Computed values

compound; space group; system; measured; theory; V/N [A^3/atom]
monoclinic In3GaN4; Pc, #7; -; -; PET-OMat-S (machine-learned potential); 14.9
cubic LaLuAl2O6; Fm-3m, #225; -; -; RPBE; 10.9
monoclinic Li4AgF5; C2/m, #12; +1.5% isotropic strain within the (001) plane; -; PET-MAD-S 1.6+D3(BJ) (machine-learned potential); 9.6
orthorhombic ZrGe2SiO8; Pmmm, #47; -; -; LDA; 9.8
trigonal Re2Mo2S7Se; P3m1, #156; -; -; PBE+D3(BJ); 17.2
monoclinic InGaPAs; C2, #5; I212121-ordered; -; MACE-MPA-0 (machine-learned potential); 25.1
tetragonal Ag2Hg; I4/mmm, #139; -; -; PET-OMAD-S (machine-learned potential); 18.0
Ga4B2N3P3; P3m1; at 6 GPa; -; rev-vdW-DF2; 12.5
hexagonal diamond elemental silicon; -; +2.4% [1-100] uniaxial strain; unstrained Si (Fd-3m): volume 20.02 Å³/atom (298 K, diffraction); SCC-DFTB (tight binding); 20.6
rhombohedral MgZnO2; R-3m, #166; +2.4% isotropic strain within the (0001) plane; -; MACE-MPA-0 (machine-learned potential); 10.2
CaCu5-type YNi5; -; +1% isotropic strain within the (0001) plane; unstrained YNi5 (P6/mmm): volume 13.58 Å³/atom (diffraction); MACE-MPA-0 (machine-learned potential); 13.9
orthorhombic KHg2; Imma, #74; -2.4% [100] uniaxial strain; unstrained KHg2 (Imma): volume 30.55 Å³/atom (diffraction); PET-MAD-S 1.6 (machine-learned potential); 31.6